compound  symmetry  method  V/N [Å3/atom]  measured
GaAl4N5  P63mc  r²SCAN+rVV10  11  -
NbScN2  P63/mmc, no. 194  r2SCAN  11  -
MnP-type FeAs  Pnma, no. 62  r2SCAN  14  volume = 13.81 Å³/atom (diffraction)
CsHfReN4  Pna21  r²SCAN+rVV10  21  -
CoGeO3  C2/c, no. 15  r²SCAN+U  11  volume = 11.11 Å³/atom (diffraction)
Pt5Li14B10C10  P3m1, no. 156  r²SCAN+D4  9  -
TiMnLi2O4  P4122, no. 91  r²SCAN+U  10  -
CdAs2O6  P63/mcm, no. 193  r²SCAN+rVV10  11  CdAs2O6 (P-31m): volume = 10.91 Å³/atom (293 K, diffraction)
Sr4O3  R-3m, no. 166  rev-vdW-DF2  21  -
TaW8  R-3  r2SCAN  16  -
AlScN2  R-3m, no. 166  HSE06  10  -
InW17As2  I4mm, no. 107  r2SCAN  17  -
Mo2V2O11  P1, no. 1  r²SCAN+rVV10  13  -
Sc2KSb2  I4/mmm, no. 139  r²SCAN+rVV10  33  -
Nb12TiIn2O33  Cmmm, no. 65  r2SCAN  15  -
Hf2CrN4  P63/mmc, no. 194  r2SCAN  12  -
Hf5InLa3Se3S10  C2/m, no. 12  r2SCAN  24  -
Ti11Si5  Amm2, no. 38  r2SCAN  16  -
CuBiAgSbS4  Pmn21, no. 31  r²SCAN+D4  23  -
Pd9Zr3Rb2P7  P-6, no. 174  r²SCAN+rVV10  17  -
NbTaBC  Cmcm, no. 63  r2SCAN  11  -
ZrPbCa2O6  R3, no. 146  r2SCAN  14  -
CoMn2V4Si  R-3m, no. 166  r2SCAN  13  -
WRb2S4  C2/m, no. 12  r²SCAN+rVV10  30  WRb2S4 (Pnma): volume = 29.87 Å³/atom (diffraction)